In₂NAs in #26 / MACE-MPA-0 (machine-learned potential) / average volume per atom: 21.7 Å³ per atom
CoNiGeSi₃ in #160, +1.6% uniaxial strain along [0001] / SevenNet-l3i5 (machine-learned potential) / softest optical mode frequency at q = 0 (negative if unstable): 88.74 cm-1
CrCu2Pd in P4/mmm / r2SCAN meta-GGA / calculated band gap: 0.00 eV
WTlOIBr₃ in #8 / optB86b-vdW / N(E) within ~0.4 eV of E_F: 0.581 states/eV per atom
IrAgSn₄ in #123 / DFT (PBEsol) / N(E) within ~0.4 eV of E_F: 0.435 states/eV per atom / highest phonon frequency at q = 0 for the cell used in the calculation: 166.3 cm-1
Mg2AgAlSe4 in I-42m, +2.4% biaxial strain in the (001) plane, other dimensions held / DFT (PBEsol) / softest optical mode frequency at q = 0 (negative if unstable): 48.23 cm-1 / ⟨ε_∞⟩: 5.852 / long-wavelength refractive index n_∞ averaged over polarisation directions: 2.419 / birefringence (n_e − n_o): -0.072
La₃CoSb in #221 / r2SCAN meta-GGA / average volume per atom: 29.3 Å³ per atom
HfSi₃C₄ in #115 / AK13 / reciprocal of the direction-averaged inverse hole effective mass: 0.818 mₑ
Ru₂W₂CN in #119 / WC (remark: doubtful: it includes the strain energy of another functional's geometry) / formation energy per atom: 0.10 eV atom⁻¹
CaLa₂Te₃ in #164 / r²SCAN+SOC / formation energy per atom: -1.85 eV atom⁻¹
Ag₂CdSiSeTe₃ in #8, -2.4% biaxial strain in the (100) plane / DFT (PBEsol) (remark: without LO-TO splitting) / ω_max(Γ): 383 cm-1
Ba₂TlNbO₆ in #87 / HSE06 hybrid DFT (remark: doubtful) / reciprocal of the direction-averaged inverse hole effective mass: 0.687 mₑ
PbSi₄O₉ in #5 / evGW@r²SCAN / calculated smallest direct gap: 6.005 eV
BaMgAu2V2O8 in P-3 / r²SCAN+D3(BJ)-ATM (remark: without LO-TO splitting) / ω_max(Γ): 885 cm-1
AgCu₂Br₄ in #82 / OFR2 / formation energy per atom: -0.50 eV atom⁻¹
ordered Sn₀.₁₂₅Ge₀.₈₇₅ in #121 / r2SCAN meta-GGA (remark: without LO-TO splitting) / ω_max(Γ): 284 cm-1 [experiment: Sn0.125Ge0.875 (alloy, diamond cubic, biaxially strained, Fd-3m): highest zone-centre phonon = 295 cm⁻¹ (film, 125 K, Raman spectroscopy)]
Ti₂NSb in #160 / DFT (PBEsol) / N(E) within ~0.2 eV of E_F: 0.523 states/eV per atom / average Fermi velocity: 4.601 10⁵ m/s / arithmetic mean of the Voigt and Reuss shear moduli: 71.72 GPa / E_Hill: 186.9 GPa / elastic modulus C11: 241.6 GPa / elastic modulus C12: 142.6 GPa
Y₃AsBi₂ in #164 / r²SCAN+SOC / formation energy per atom: -1.34 eV atom⁻¹
Ti₂WAl₉ in #69 / PET-OMat-S (machine-learned potential) / softest optical mode frequency at q = 0 (negative if unstable): 114.5 cm-1
HfSn₃Se₈ in #164 / vdW-DF-cx (remark: doubtful: it includes the strain energy of another functional's geometry) / excess enthalpy over a mechanical mixture of P-3m1 SnSe₂ and P-3m1 HfSe₂: 44.57 meV/atom
Ag₅Cu in #123 / r2SCAN meta-GGA / phonon contribution to the basal-plane electrical resistivity at 300 K: 2.262 uOhm cm / c-axis electron-phonon resistivity at 300 K: 2.287 uOhm cm / e-ph coupling constant: 0.163 / conduction-electron mean free path at 300 K: 39.57 nm
ScYN₂ in #164 / DFT (PBEsol) (remark: without LO-TO splitting) / ω_max(Γ): 598 cm-1
La₂AsS in #123 / DFT-LDA / average volume per atom: 26.0 Å³ per atom
ScAg in #63 / DFT (PBEsol) / average volume per atom: 19.7 Å³ per atom [experiment: ScAg (Pm-3m): volume = 19.86 Å³/atom (diffraction)]